Relaxed structures from a DFT study of interstitial Ru in Si2CN4 (Aea2)

They can include metastable forms and reference structures, such as a clean host or a free molecule. Learned potentials proposed many of the starting structures, and made any amorphous part.

A periodic cell (C12N48RuSi24, charge +2), relaxed in DD-RSH-CAM with forces of up to 0.14 eV/Å left:
85
Lattice="10.9346 0 0 5.4673 -6.963 -7.2743 5.4673 6.963 -7.2743" pbc="T T T"
C 16.456 -0.036 -14.358
C 10.887 0.022 -14.296
N 18.774 -1.288 -11.919
Ru 16.453 -1.168 -11.91
N 14.325 -1.06 -11.912
C 18.916 -0.067 -11.941
C 13.824 0.069 -11.924
N 18.893 1.113 -11.922
N 13.435 1.173 -11.9
N 16.345 -1.174 -9.765
Si 7.674 -4.186 -9.672
Si 13.123 -4.097 -9.715
Si 10.366 -2.762 -9.703
Si 15.893 -2.844 -9.665
Si 11.456 2.858 -9.7
Si 16.921 2.862 -9.668
Si 8.715 4.143 -9.688
Si 14.188 4.189 -9.697
N 10.687 -1.125 -9.482
C 10.899 0.049 -9.505
C 16.436 0.024 -9.53
N 11.107 1.222 -9.499
N 16.546 1.188 -9.404
N 11.621 -3.712 -8.961
N 14.375 -3.169 -8.952
N 17.096 -3.775 -8.92
N 8.878 -3.188 -8.942
N 7.498 3.182 -8.929
N 12.96 3.237 -8.948
N 10.235 3.81 -8.932
N 15.692 3.801 -8.93
Si 11.458 -4.127 -7.313
Si 8.723 -2.81 -7.272
Si 14.183 -2.816 -7.266
Si 7.65 2.81 -7.257
Si 13.14 2.798 -7.299
Si 10.417 4.108 -7.263
Si 15.842 4.173 -7.253
N 11.129 -5.837 -7.197
Si 5.978 -4.142 -7.243
N 13.795 -1.197 -7.054
C 13.655 -0.013 -7.095
N 13.52 1.17 -7.104
N 5.619 -5.766 -6.992
N 8.414 -1.169 -7.033
C 8.206 0.006 -7.04
N 7.995 1.18 -7.009
N 16.147 5.812 -6.991
N 10.873 5.733 -6.805
N 7.491 -3.751 -6.511
N 12.96 -3.806 -6.524
N 10.222 -3.256 -6.511
N 15.692 -3.163 -6.514
N 11.621 3.116 -6.526
N 6.149 3.231 -6.513
N 8.889 3.785 -6.519
N 14.333 3.765 -6.513
Si 10.401 -2.851 -4.85
Si 11.48 2.712 -4.866
Si 14.111 4.11 -4.85
Si 8.725 4.181 -4.873
Si 7.64 -4.084 -4.845
Si 13.133 -4.144 -4.845
Si 4.914 -2.762 -4.847
Si 5.959 2.876 -4.846
N 10.782 -1.22 -4.644
N 5.19 -1.107 -4.627
C 10.877 -0.037 -4.623
C 5.427 0.064 -4.619
N 5.662 1.236 -4.568
N 10.96 1.157 -4.553
N 11.619 -3.819 -4.084
N 6.155 -3.703 -4.089
N 3.425 -3.226 -4.081
N 8.902 -3.212 -4.083
N 12.967 3.074 -4.087
N 7.477 3.327 -4.093
N 10.309 3.843 -4.138
N 4.719 3.853 -4.109
C 8.195 0.05 -2.28
N 8.007 1.229 -2.273
N 2.866 -1.197 -2.198
N 8.38 -1.128 -2.248
C 2.708 -0.017 -2.174
N 2.552 1.162 -2.092

A periodic cell (C12N48RuSi24), relaxed in DD-RSH-CAM:
85
Lattice="10.9346 0 0 5.4673 -6.963 -7.2743 5.4673 6.963 -7.2743" pbc="T T T"
C 16.433 0.018 -14.377
C 10.943 0.01 -14.321
N 19.327 -1.22 -11.858
N 13.806 -1.095 -11.866
C 19.104 -0.043 -11.897
C 13.65 0.086 -11.907
N 18.881 1.132 -11.9
N 13.485 1.261 -11.9
Si 7.651 -4.162 -9.689
Si 13.167 -4.114 -9.7
Si 10.396 -2.865 -9.706
Si 15.878 -2.767 -9.678
Si 11.463 2.795 -9.701
Si 16.924 2.847 -9.695
Si 8.726 4.127 -9.694
Si 14.193 4.145 -9.675
N 10.786 -1.222 -9.572
C 10.954 -0.04 -9.564
N 11.136 1.14 -9.537
N 16.559 1.212 -9.474
N 16.207 -1.143 -9.376
C 16.388 0.034 -9.448
N 11.65 -3.805 -8.947
N 17.086 -3.754 -8.938
N 8.891 -3.202 -8.941
N 14.371 -3.189 -8.921
N 7.505 3.181 -8.928
N 12.963 3.19 -8.93
N 10.231 3.736 -8.943
N 15.7 3.79 -8.922
Si 6.005 -4.127 -7.266
Si 11.45 -4.128 -7.256
Si 14.187 -2.813 -7.251
Si 8.731 -2.724 -7.264
Si 7.722 2.836 -7.252
Si 13.113 2.813 -7.256
Si 10.413 4.175 -7.291
Si 15.87 4.156 -7.254
N 8.425 -1.101 -7.059
N 10.829 5.8 -7.132
N 5.671 -5.776 -7.043
N 11.113 -5.765 -7.042
N 13.833 -1.181 -7.026
C 13.628 -0.007 -7.043
N 13.435 1.169 -7.02
N 5.276 5.795 -7.008
N 8.271 1.281 -6.855
C 8.388 0.044 -6.601
N 12.97 -3.783 -6.511
N 7.494 -3.699 -6.515
N 10.237 -3.171 -6.519
N 15.695 -3.196 -6.507
N 6.176 3.192 -6.522
N 11.614 3.221 -6.51
N 14.362 3.745 -6.508
N 8.889 3.905 -6.533
Si 7.678 -4.064 -4.851
Si 10.403 -2.7 -4.854
Si 6.028 2.802 -4.868
Si 11.353 2.809 -4.852
Si 8.746 4.263 -4.859
Si 13.108 -4.164 -4.837
Si 4.916 -2.83 -4.843
C 10.268 0.064 -4.754
Ru 8.475 1.121 -4.799
Si 14.156 4.087 -4.837
N 10.771 -1.077 -4.684
C 5.664 -0.045 -4.688
N 6.152 1.077 -4.694
N 10.555 1.306 -4.721
N 5.236 -1.143 -4.644
N 6.168 -3.72 -4.081
N 11.621 -3.71 -4.083
N 3.427 -3.229 -4.088
N 8.892 -3.129 -4.074
N 12.912 3.118 -4.104
N 7.527 3.255 -4.103
N 4.735 3.626 -4.088
N 10.242 3.902 -4.086
N 8.208 1.191 -2.541
C 8.285 -0.004 -2.321
N 2.933 -1.191 -2.211
C 2.72 -0.018 -2.222
N 2.521 1.158 -2.187
N 8.371 -1.163 -2.09

A periodic cell (C12N48RuSi24, charge -1, net moment 1 μB), relaxed in DD-RSH-CAM with forces of up to 0.18 eV/Å left:
85
Lattice="10.9346 0 0 5.4673 -6.963 -7.2743 5.4673 6.963 -7.2743" pbc="T T T"
C 16.425 -0.013 -14.306
C 11.163 0.081 -14.158
C 13.333 -0.001 -12.201
N 13.845 -1.184 -11.96
N 19.334 -1.176 -11.862
C 19.163 0.004 -11.877
N 13.601 1.172 -11.812
N 18.979 1.182 -11.839
Si 13.163 -4.16 -9.659
Si 15.885 -2.8 -9.658
Si 11.482 2.82 -9.68
Si 16.953 2.829 -9.663
Si 14.201 4.131 -9.689
Si 8.76 4.176 -9.666
Si 7.689 -4.11 -9.642
Si 10.435 -2.811 -9.647
N 16.139 -1.137 -9.468
C 10.96 0.005 -9.465
C 16.395 0.025 -9.472
N 10.801 -1.176 -9.435
N 11.107 1.187 -9.436
N 16.663 1.186 -9.422
N 11.658 -3.771 -8.897
N 17.139 -3.683 -8.897
N 8.93 -3.173 -8.892
N 14.388 -3.216 -8.9
N 7.524 3.237 -8.908
N 12.981 3.195 -8.904
N 10.26 3.771 -8.908
N 15.705 3.755 -8.917
Si 15.836 4.239 -7.275
N 5.449 -5.691 -7.155
Si 11.485 -4.155 -7.229
Si 5.995 -4.137 -7.234
Si 8.744 -2.806 -7.221
Si 14.214 -2.823 -7.236
Si 7.695 2.848 -7.246
Si 13.166 2.81 -7.241
Si 10.442 4.129 -7.236
C 13.665 -0.008 -7.057
N 16.063 5.885 -7.093
N 11.149 -5.799 -7.02
N 13.794 -1.192 -7.043
N 8.457 -1.139 -7.012
C 8.177 0.019 -7.045
N 7.888 1.178 -7.04
N 13.529 1.176 -7.025
N 10.776 5.772 -7.014
N 12.993 -3.777 -6.473
N 7.511 -3.733 -6.481
N 10.259 -3.2 -6.481
N 15.726 -3.121 -6.479
N 11.671 3.191 -6.476
N 6.222 3.378 -6.461
N 8.973 3.682 -6.465
N 14.388 3.752 -6.474
Ru 6.782 5.705 -5.964
Si 7.695 -4.217 -4.824
Si 13.168 -4.142 -4.804
Si 4.969 -2.787 -4.81
Si 10.415 -2.825 -4.811
Si 11.495 2.817 -4.805
Si 6.024 2.864 -4.813
Si 14.22 4.147 -4.808
Si 8.77 4.165 -4.803
C 5.478 0.038 -4.66
N 5.648 1.216 -4.737
N 10.768 -1.179 -4.595
N 5.301 -1.138 -4.553
C 10.963 -0.005 -4.614
N 11.161 1.172 -4.598
N 11.659 -3.756 -4.054
N 6.186 -3.743 -4.06
N 3.455 -3.178 -4.057
N 8.909 -3.193 -4.074
N 7.537 3.177 -4.052
N 12.996 3.205 -4.046
N 4.776 3.75 -4.03
N 10.271 3.759 -4.046
N 8.388 -1.194 -2.172
N 2.977 -1.14 -2.194
C 2.757 0.032 -2.181
C 8.203 -0.017 -2.19
N 7.997 1.156 -2.18
N 2.548 1.205 -2.146

A periodic cell (C12N48RuSi24, charge -2), relaxed in DD-RSH-CAM:
85
Lattice="10.9346 0 0 5.4673 -6.963 -7.2743 5.4673 6.963 -7.2743" pbc="T T T"
C 10.964 -0.019 -14.355
C 16.385 -0.033 -14.332
N 13.825 -1.172 -11.985
C 13.664 0.011 -11.967
N 19.308 -1.172 -11.92
C 19.162 0.014 -11.936
N 13.483 1.19 -11.93
N 19.033 1.198 -11.932
Si 13.149 -4.16 -9.687
Si 7.694 -4.147 -9.675
Si 10.421 -2.829 -9.691
N 16.558 1.083 -9.742
Si 16.937 2.7 -9.697
Si 11.468 2.823 -9.702
Si 8.724 4.123 -9.677
Si 14.22 4.12 -9.676
Si 15.907 -2.729 -9.622
N 10.831 -1.189 -9.512
C 10.961 -0.006 -9.516
N 11.108 1.179 -9.5
N 16.269 -1.193 -9.092
C 16.527 0.078 -8.96
N 11.645 -3.778 -8.917
N 17.111 -3.807 -8.938
N 8.921 -3.194 -8.922
N 14.373 -3.21 -8.932
N 7.516 3.149 -8.924
N 12.97 3.186 -8.92
N 10.239 3.75 -8.921
N 15.713 3.715 -8.926
Si 6.042 -4.166 -7.265
Si 11.48 -4.17 -7.252
Si 14.227 -2.853 -7.269
Si 15.868 4.126 -7.267
Si 8.778 -2.733 -7.25
Si 7.614 2.699 -7.248
Si 13.122 2.8 -7.249
Si 10.372 4.104 -7.247
N 8.753 -1.066 -7.062
Ru 5.905 -0.354 -7.074
C 7.799 -0.235 -7.062
N 16.096 5.8 -7.087
N 5.832 -5.838 -7.039
N 11.184 -5.833 -7.049
N 13.96 -1.18 -7.017
C 13.67 -0.021 -7.049
N 7.586 1.04 -6.998
N 13.373 1.135 -7.04
N 10.651 5.767 -7.03
N 12.979 -3.755 -6.504
N 7.523 -3.704 -6.506
N 15.686 -3.331 -6.503
N 10.26 -3.249 -6.485
N 11.634 3.213 -6.479
N 6.169 3.267 -6.477
N 8.9 3.639 -6.482
N 14.364 3.725 -6.496
C 5.6 0.117 -5.185
N 5.398 -1.143 -4.958
Si 4.988 -2.74 -4.881
Si 7.693 -4.115 -4.848
Si 13.179 -4.119 -4.832
Si 10.447 -2.823 -4.832
Si 5.988 2.764 -4.827
Si 11.449 2.846 -4.801
Si 8.727 4.133 -4.832
Si 14.207 4.144 -4.83
N 10.793 -1.168 -4.614
C 10.925 0.017 -4.632
N 11.069 1.204 -4.594
N 5.628 1.173 -4.476
N 6.195 -3.725 -4.079
N 11.684 -3.738 -4.071
N 3.474 -3.164 -4.081
N 8.936 -3.202 -4.071
N 7.503 3.21 -4.061
N 12.973 3.205 -4.069
N 4.773 3.776 -4.08
N 10.251 3.839 -4.049
N 2.912 -1.193 -2.162
N 8.396 -1.198 -2.185
C 2.759 -0.01 -2.211
C 8.219 -0.017 -2.208
N 2.592 1.17 -2.209
N 8.056 1.163 -2.176

A periodic cell (C12N48RuSi24, charge -3, net moment 1 μB), relaxed in DD-RSH-CAM with forces of up to 0.29 eV/Å left:
85
Lattice="10.9346 0 0 5.4673 -6.963 -7.2743 5.4673 6.963 -7.2743" pbc="T T T"
C 11.698 -0.028 -14.371
C 15.737 0.101 -14.351
C 13.646 0.047 -12.433
N 13.792 -1.171 -11.998
N 19.388 -1.142 -11.867
C 19.147 0.025 -11.894
N 18.902 1.191 -11.852
N 13.5 1.144 -11.789
Si 7.67 -4.214 -9.681
Si 13.131 -4.139 -9.678
Si 10.401 -2.845 -9.672
Si 15.869 -2.822 -9.677
Si 11.467 2.808 -9.674
Si 16.915 2.838 -9.682
Si 14.204 4.146 -9.679
Si 8.707 4.208 -9.649
N 10.743 -1.192 -9.47
N 16.2 -1.167 -9.455
C 10.945 -0.016 -9.473
C 16.363 0.013 -9.507
N 16.542 1.191 -9.504
N 11.128 1.16 -9.413
N 11.63 -3.779 -8.913
N 17.097 -3.757 -8.926
N 8.9 -3.218 -8.922
N 14.354 -3.189 -8.917
N 7.495 3.163 -8.935
N 12.973 3.21 -8.914
N 10.23 3.742 -8.927
N 15.704 3.785 -8.918
Si 5.99 -4.255 -7.258
Si 8.718 -2.865 -7.253
Si 7.643 2.763 -7.268
Si 10.363 4.165 -7.258
Si 15.988 4.26 -7.253
Si 11.396 -4.234 -7.249
Si 14.182 -2.841 -7.243
Si 13.175 2.872 -7.243
N 5.617 -5.856 -7.081
N 10.979 -5.823 -7.097
C 8.164 -0.057 -7.095
N 7.909 1.102 -7.123
N 5.721 5.739 -7.096
Ru 8.25 6.518 -7.092
N 8.414 -1.217 -7.03
N 13.848 -1.168 -7.027
C 13.681 0.018 -7.044
N 13.513 1.202 -7.023
N 10.468 5.805 -7.018
N 7.488 -3.764 -6.499
N 12.931 -3.784 -6.498
N 10.231 -3.184 -6.495
N 15.687 -3.236 -6.497
N 6.145 3.104 -6.5
N 11.66 3.266 -6.501
N 8.905 3.61 -6.487
N 14.412 3.837 -6.509
Si 8.694 4.199 -4.855
Si 7.683 -4.236 -4.839
Si 13.124 -4.123 -4.822
Si 4.939 -2.857 -4.832
Si 10.378 -2.798 -4.835
Si 5.999 2.796 -4.828
Si 11.461 2.871 -4.838
Si 14.216 4.166 -4.833
C 10.922 0.033 -4.667
N 11.114 1.209 -4.692
N 5.293 -1.203 -4.642
N 10.714 -1.143 -4.625
C 5.472 -0.025 -4.616
N 5.667 1.15 -4.561
N 6.167 -3.785 -4.065
N 11.622 -3.724 -4.072
N 3.422 -3.181 -4.064
N 8.883 -3.189 -4.074
N 7.495 3.192 -4.067
N 12.961 3.251 -4.078
N 4.77 3.742 -4.067
N 10.21 3.774 -4.07
N 2.528 1.133 -2.368
N 8.376 -1.174 -2.178
C 8.208 0.006 -2.197
N 8.032 1.184 -2.2
N 2.891 -1.18 -2.047
C 2.709 0.054 -1.732

A periodic cell (C12N48RuSi24, charge -4), relaxed in DD-RSH-CAM with forces of up to 0.11 eV/Å left:
85
Lattice="10.9346 0 0 5.4673 -6.963 -7.2743 5.4673 6.963 -7.2743" pbc="T T T"
C 11.743 0.013 -14.382
C 15.622 0.099 -14.356
C 13.641 0.045 -12.501
N 13.788 -1.177 -12.014
N 19.405 -1.135 -11.857
C 19.151 0.029 -11.885
N 13.495 1.124 -11.802
N 18.897 1.192 -11.836
Si 7.67 -4.221 -9.681
Si 13.128 -4.138 -9.675
Si 10.402 -2.849 -9.665
Si 15.866 -2.816 -9.674
Si 11.465 2.812 -9.668
Si 16.923 2.849 -9.675
Si 14.21 4.143 -9.678
Si 8.709 4.241 -9.641
N 10.759 -1.196 -9.47
C 10.958 -0.02 -9.47
C 16.355 0.023 -9.506
N 16.537 1.201 -9.507
N 16.188 -1.156 -9.447
N 11.136 1.157 -9.405
N 11.628 -3.785 -8.908
N 17.098 -3.739 -8.924
N 8.898 -3.21 -8.922
N 14.351 -3.19 -8.91
N 7.501 3.169 -8.93
N 12.979 3.208 -8.912
N 10.228 3.736 -8.925
N 15.71 3.794 -8.912
Si 5.992 -4.25 -7.259
Si 7.651 2.762 -7.263
Si 10.357 4.182 -7.252
Si 16.01 4.293 -7.25
Si 11.374 -4.279 -7.245
Si 8.722 -2.871 -7.248
Si 14.174 -2.848 -7.234
N 7.841 1.08 -7.151
Si 13.181 2.882 -7.238
N 5.596 -5.846 -7.077
N 10.935 -5.843 -7.103
C 8.147 -0.066 -7.104
N 5.768 5.757 -7.106
Ru 8.233 6.43 -7.12
N 8.443 -1.214 -7.024
N 13.835 -1.169 -7.022
C 13.683 0.019 -7.041
N 13.531 1.206 -7.023
N 10.493 5.8 -7.015
N 12.923 -3.796 -6.499
N 7.482 -3.748 -6.49
N 10.234 -3.183 -6.49
N 15.684 -3.231 -6.494
N 6.151 3.12 -6.495
N 11.669 3.264 -6.503
N 8.942 3.522 -6.46
N 14.423 3.849 -6.509
Si 8.698 4.2 -4.866
Si 7.686 -4.257 -4.84
Si 13.123 -4.121 -4.822
Si 4.936 -2.861 -4.826
Si 10.377 -2.8 -4.833
Si 6.004 2.801 -4.826
Si 11.462 2.877 -4.842
Si 14.218 4.17 -4.832
C 10.922 0.035 -4.662
N 11.117 1.209 -4.693
N 5.304 -1.204 -4.648
N 10.706 -1.14 -4.619
C 5.475 -0.025 -4.62
N 5.669 1.151 -4.57
N 6.169 -3.786 -4.06
N 11.625 -3.718 -4.066
N 3.421 -3.185 -4.062
N 8.886 -3.198 -4.069
N 7.495 3.192 -4.061
N 12.96 3.263 -4.078
N 4.77 3.741 -4.063
N 10.215 3.773 -4.062
N 2.526 1.134 -2.396
N 8.376 -1.175 -2.185
C 8.21 0.005 -2.198
N 8.04 1.183 -2.203
N 2.89 -1.156 -2.095
C 2.708 0.082 -1.691

A periodic cell (C12N48RuSi24, charge +2, net moment 2 μB), relaxed in DD-RSH-CAM:
85
Lattice="10.9346 0 0 5.4673 -6.963 -7.2743 5.4673 6.963 -7.2743" pbc="T T T"
C 16.396 0.007 -14.363
C 10.935 0.009 -14.289
N 13.824 -1.063 -11.888
C 19.088 -0.068 -11.878
C 13.687 0.121 -11.91
N 18.884 1.109 -11.885
N 13.552 1.301 -11.886
N 19.29 -1.246 -11.828
Si 7.624 -4.206 -9.694
Si 13.142 -4.065 -9.685
Si 10.381 -2.861 -9.71
Si 15.869 -2.783 -9.659
Si 11.457 2.79 -9.695
Si 16.911 2.814 -9.67
Si 8.72 4.104 -9.685
Si 14.193 4.139 -9.652
N 10.735 -1.219 -9.555
C 10.937 -0.041 -9.565
N 11.136 1.136 -9.537
N 16.214 -1.166 -9.365
C 16.371 0.014 -9.428
N 16.532 1.194 -9.431
N 8.881 -3.258 -8.955
N 11.63 -3.791 -8.937
N 17.074 -3.778 -8.927
N 14.361 -3.188 -8.902
N 7.501 3.145 -8.92
N 12.957 3.197 -8.924
N 10.22 3.719 -8.932
N 15.701 3.793 -8.917
Si 11.451 -4.151 -7.257
Si 5.981 -4.137 -7.252
Si 8.731 -2.843 -7.309
Si 13.104 2.798 -7.251
Si 10.399 4.164 -7.285
Si 14.17 -2.816 -7.233
N 8.43 -1.127 -7.239
Si 7.676 2.865 -7.248
Si 15.844 4.166 -7.243
C 8.277 0.024 -7.086
N 10.797 5.787 -7.103
N 5.685 -5.78 -7
N 11.068 -5.772 -7.044
N 13.805 -1.192 -6.988
C 13.611 -0.017 -7.025
N 13.408 1.158 -7.005
N 16.181 5.799 -6.991
N 8.147 1.22 -6.793
N 12.956 -3.798 -6.496
N 7.478 -3.676 -6.501
N 10.224 -3.172 -6.511
N 15.685 -3.19 -6.495
N 6.151 3.193 -6.511
N 11.592 3.192 -6.505
N 14.339 3.741 -6.505
N 8.882 3.846 -6.506
Si 6.004 2.84 -4.852
Si 13.119 -4.204 -4.832
Si 7.672 -4.051 -4.836
Si 4.902 -2.839 -4.833
Si 10.416 -2.822 -4.838
Si 11.355 2.848 -4.846
Si 14.136 4.08 -4.835
Si 8.73 4.292 -4.848
N 10.811 -1.135 -4.668
C 5.65 -0.027 -4.665
C 10.737 0.038 -4.692
N 6.173 1.099 -4.655
Ru 8.323 1.143 -4.695
N 10.539 1.26 -4.678
N 5.232 -1.121 -4.64
N 11.622 -3.76 -4.067
N 6.169 -3.703 -4.071
N 3.416 -3.239 -4.08
N 8.891 -3.077 -4.072
N 12.897 3.091 -4.103
N 7.496 3.315 -4.085
N 4.712 3.635 -4.083
N 10.213 3.873 -4.071
N 8.156 1.206 -2.585
C 8.264 0.014 -2.287
N 2.902 -1.225 -2.197
C 2.689 -0.053 -2.211
N 2.473 1.119 -2.194
N 8.388 -1.137 -2.088

A periodic cell (C12N48RuSi24, charge +1, net moment 1 μB), relaxed in HSE06 with forces of up to 0.16 eV/Å left:
85
Lattice="10.9346 0 0 5.4673 -6.963 -7.2743 5.4673 6.963 -7.2743" pbc="T T T"
C 10.933 0.006 -14.276
C 16.398 0.013 -14.344
N 13.825 -1.071 -11.877
C 19.084 -0.067 -11.867
C 13.691 0.118 -11.892
N 18.911 1.123 -11.868
N 13.56 1.307 -11.852
N 19.256 -1.257 -11.817
Si 7.624 -4.197 -9.704
Si 13.143 -4.079 -9.702
Si 10.379 -2.865 -9.725
Si 15.865 -2.777 -9.678
Si 11.458 2.797 -9.711
Si 16.908 2.828 -9.687
Si 8.715 4.106 -9.698
Si 14.185 4.171 -9.672
C 10.932 -0.038 -9.557
N 10.754 -1.226 -9.548
N 11.108 1.149 -9.525
C 16.371 0.023 -9.412
N 16.519 1.211 -9.413
N 16.225 -1.165 -9.348
N 11.621 -3.802 -8.953
N 8.871 -3.235 -8.97
N 10.228 3.744 -8.954
N 17.061 -3.789 -8.947
N 14.35 -3.16 -8.926
N 7.503 3.139 -8.94
N 12.966 3.177 -8.949
N 15.706 3.821 -8.94
Si 5.983 -4.137 -7.265
Si 11.449 -4.141 -7.269
Si 8.725 -2.813 -7.312
Si 14.174 -2.813 -7.25
Si 7.68 2.85 -7.258
Si 13.099 2.808 -7.268
Si 10.391 4.167 -7.297
Si 15.845 4.159 -7.258
N 8.386 -1.14 -7.188
N 10.804 5.786 -7.077
N 5.649 -5.771 -6.985
N 11.064 -5.76 -7.018
N 13.789 -1.194 -6.98
C 8.273 0.033 -7.014
C 13.608 -0.01 -7.011
N 13.42 1.174 -6.98
N 5.281 5.782 -6.967
N 8.179 1.246 -6.833
N 12.966 -3.808 -6.518
N 7.489 -3.707 -6.523
N 15.694 -3.173 -6.516
N 10.235 -3.146 -6.532
N 6.139 3.165 -6.534
N 11.579 3.182 -6.526
N 14.33 3.76 -6.523
N 8.864 3.879 -6.534
Si 10.409 -2.786 -4.851
Si 6.017 2.818 -4.864
Si 11.354 2.835 -4.858
Si 8.731 4.278 -4.862
Si 13.113 -4.196 -4.845
Si 7.674 -4.051 -4.848
Si 4.898 -2.828 -4.845
Si 14.136 4.073 -4.846
C 10.687 0.052 -4.671
Ru 8.307 1.103 -4.672
N 10.564 1.278 -4.655
N 5.21 -1.145 -4.604
N 10.84 -1.134 -4.64
C 5.625 -0.032 -4.63
N 6.107 1.101 -4.613
N 11.606 -3.77 -4.093
N 6.157 -3.723 -4.096
N 3.403 -3.225 -4.098
N 8.877 -3.057 -4.096
N 12.907 3.071 -4.121
N 7.498 3.319 -4.095
N 4.72 3.644 -4.106
N 10.233 3.901 -4.095
N 8.155 1.225 -2.483
C 8.244 0.015 -2.319
N 2.883 -1.23 -2.165
C 2.689 -0.048 -2.19
N 2.494 1.135 -2.17
N 8.345 -1.152 -2.068

A periodic cell (C12N48RuSi24, charge +1, net moment 1 μB), relaxed in DD-RSH-CAM with forces of up to 0.19 eV/Å left:
85
Lattice="10.9346 0 0 5.4673 -6.963 -7.2743 5.4673 6.963 -7.2743" pbc="T T T"
C 16.402 0.01 -14.36
C 10.928 0.007 -14.307
N 19.288 -1.231 -11.853
N 13.844 -1.078 -11.898
C 19.093 -0.052 -11.894
C 13.684 0.102 -11.913
N 18.897 1.127 -11.892
N 13.525 1.28 -11.882
Si 7.625 -4.188 -9.696
Si 13.142 -4.084 -9.688
Si 10.381 -2.856 -9.708
Si 15.861 -2.78 -9.666
Si 11.456 2.798 -9.696
Si 16.912 2.826 -9.674
Si 8.718 4.116 -9.684
Si 14.184 4.16 -9.665
C 10.926 -0.031 -9.552
N 10.728 -1.209 -9.54
N 11.121 1.146 -9.528
N 16.2 -1.158 -9.379
C 16.379 0.019 -9.438
N 16.561 1.196 -9.441
N 8.878 -3.246 -8.951
N 11.63 -3.778 -8.932
N 17.072 -3.766 -8.93
N 14.36 -3.183 -8.905
N 7.495 3.168 -8.919
N 12.957 3.194 -8.929
N 10.221 3.731 -8.933
N 15.693 3.791 -8.923
Si 5.98 -4.137 -7.257
Si 11.45 -4.142 -7.259
Si 8.721 -2.823 -7.297
Si 13.102 2.808 -7.256
Si 10.39 4.166 -7.282
Si 15.849 4.159 -7.251
Si 14.179 -2.811 -7.238
N 8.395 -1.143 -7.185
Si 7.678 2.847 -7.245
C 8.261 0.023 -7.052
N 10.773 5.794 -7.094
N 5.664 -5.78 -7.019
N 11.103 -5.774 -7.043
N 13.826 -1.179 -7.009
C 13.617 -0.007 -7.032
N 13.402 1.166 -7.002
N 16.191 5.795 -7.007
N 8.145 1.224 -6.867
N 12.955 -3.78 -6.499
N 7.479 -3.701 -6.504
N 10.219 -3.18 -6.51
N 15.687 -3.194 -6.494
N 6.151 3.192 -6.514
N 11.594 3.207 -6.505
N 14.342 3.745 -6.508
N 8.874 3.85 -6.512
Si 6.008 2.823 -4.851
Si 13.118 -4.183 -4.833
Si 7.665 -4.067 -4.836
Si 4.905 -2.822 -4.832
Si 10.407 -2.798 -4.84
Si 11.357 2.84 -4.846
Si 14.142 4.089 -4.839
Si 8.725 4.261 -4.846
N 10.806 -1.137 -4.66
C 10.721 0.048 -4.682
Ru 8.29 1.104 -4.686
N 10.608 1.265 -4.668
N 5.23 -1.139 -4.628
C 5.618 -0.026 -4.645
N 6.075 1.107 -4.628
N 11.619 -3.751 -4.072
N 6.161 -3.712 -4.075
N 3.415 -3.228 -4.078
N 8.885 -3.1 -4.08
N 12.9 3.112 -4.103
N 7.482 3.324 -4.073
N 4.714 3.653 -4.086
N 10.219 3.872 -4.074
N 8.124 1.211 -2.481
C 8.238 0.014 -2.31
N 2.913 -1.209 -2.19
C 2.694 -0.039 -2.216
N 2.472 1.133 -2.206
N 8.365 -1.149 -2.11

A periodic cell (C12N48RuSi24, charge +3, atomic moments summing to 0.9 μB), relaxed in r2SCAN with forces of up to 0.16 eV/Å left:
85
Lattice="10.9346 0 0 5.4673 -6.963 -7.2743 5.4673 6.963 -7.2743" pbc="T T T"
C 10.883 0.03 -14.251
C 16.493 -0.049 -14.332
N 18.706 -1.335 -11.908
Ru 16.529 -1.161 -11.9
N 14.435 -1.055 -11.905
C 18.916 -0.095 -11.925
C 13.896 0.082 -11.912
N 18.946 1.095 -11.886
N 13.457 1.179 -11.867
N 16.418 -1.2 -9.822
Si 7.7 -4.208 -9.666
Si 13.135 -4.081 -9.726
Si 10.377 -2.745 -9.708
Si 11.476 2.869 -9.713
Si 16.949 2.865 -9.662
Si 8.733 4.142 -9.694
Si 14.21 4.198 -9.705
Si 15.904 -2.875 -9.65
C 16.474 0.013 -9.519
C 10.899 0.065 -9.467
N 11.062 1.258 -9.469
N 10.728 -1.129 -9.419
N 16.547 1.183 -9.342
N 11.624 -3.722 -8.981
N 8.876 -3.158 -8.962
N 14.373 -3.125 -8.961
N 12.993 3.216 -8.969
N 10.275 3.862 -8.951
N 17.107 -3.808 -8.929
N 7.543 3.131 -8.943
N 15.726 3.825 -8.946
Si 11.484 -4.123 -7.331
Si 8.742 -2.813 -7.279
Si 14.196 -2.814 -7.261
Si 7.665 2.798 -7.257
Si 13.16 2.783 -7.316
Si 10.434 4.086 -7.275
Si 15.855 4.179 -7.258
N 11.14 -5.842 -7.217
Si 5.991 -4.142 -7.239
C 13.649 -0.026 -7.054
N 13.582 1.177 -7.061
N 8.417 -1.188 -6.977
N 13.719 -1.229 -6.997
C 8.24 0.005 -6.98
N 5.571 -5.739 -6.934
N 8.06 1.198 -6.926
N 5.247 5.8 -6.932
N 10.937 5.705 -6.726
N 12.996 -3.858 -6.537
N 7.523 -3.782 -6.527
N 10.251 -3.258 -6.523
N 15.727 -3.113 -6.532
N 11.625 3.074 -6.542
N 6.152 3.207 -6.53
N 8.893 3.819 -6.542
N 14.33 3.784 -6.531
Si 7.648 -4.071 -4.853
Si 10.428 -2.869 -4.855
Si 4.928 -2.739 -4.852
Si 11.504 2.661 -4.878
Si 5.97 2.89 -4.852
Si 14.13 4.073 -4.86
Si 8.747 4.176 -4.889
Si 13.155 -4.155 -4.849
N 10.86 -1.254 -4.601
N 5.204 -1.098 -4.573
C 10.878 -0.054 -4.579
C 5.432 0.088 -4.565
N 10.889 1.16 -4.497
N 5.655 1.275 -4.492
N 10.357 3.855 -4.15
N 11.622 -3.886 -4.094
N 6.16 -3.706 -4.108
N 3.436 -3.222 -4.094
N 8.917 -3.206 -4.096
N 12.997 3.016 -4.099
N 7.497 3.349 -4.109
N 4.744 3.904 -4.127
C 8.223 0.065 -2.269
N 8.072 1.264 -2.26
N 2.801 -1.227 -2.174
N 8.373 -1.132 -2.223
C 2.701 -0.029 -2.127
N 2.599 1.167 -1.999
